First-principles data

When bulk TiSi (Pnma) is measured, the band gap is 0 eV (metallic, no gap). r2SCAN predicts that FeB-type titanium monosilicide(010) surface (5.5 Å thick layer) has a calculated band gap of 0.00 eV.

Measurements on bulk AlN (wurtzite, P63mc) find a band gap of 6.2 eV (300 K, direct). PBE+D3 predicts that w-aluminum nitride(11-20) surface (9.4 Å thick layer) has a calculated band gap of 3.04 eV.

Experimentally, bulk ZrO2 (phase not stated) has a band gap of 5.6 eV. RPBE gives anatase-type zirconia(110) surface (7.1 Å thick layer) a calculated band gap of 3.31 eV.

revTPSS predicts that Sc2InY2N5(010) surface (space group Immm, orthorhombic) (9.3 Å thick layer) has a calculated band gap of 0.75 eV.

Experiment gives CaTiO3 (Pnma) a band gap of 3.5 eV (powder). HSE06 predicts that orthorhombic CaTiO3 (space group Pnma) has a calculated band gap of 3.86 eV.

Experiment gives bulk LiZnPS4 (I-4) an optical gap of 3.38 eV (at an unstated temperature). HSE06@PBE predicts that the (100) surface of LiZnPS4 (space group I-4) (5.7 Å film) has a calculated band gap of 3.88 eV.

HSE06 gives ZnCd2Hg3S3Te3(010) surface (space group Cm, monoclinic) (13.0 Å thick layer) a calculated band gap of 1.32 eV.

HSE06 predicts that ordered Si0.5Ge0.25Sn0.25(11-20) surface (space group P3m1, trigonal) (H-capped slab of thickness 8.2 Å) has a calculated band gap of 2.03 eV.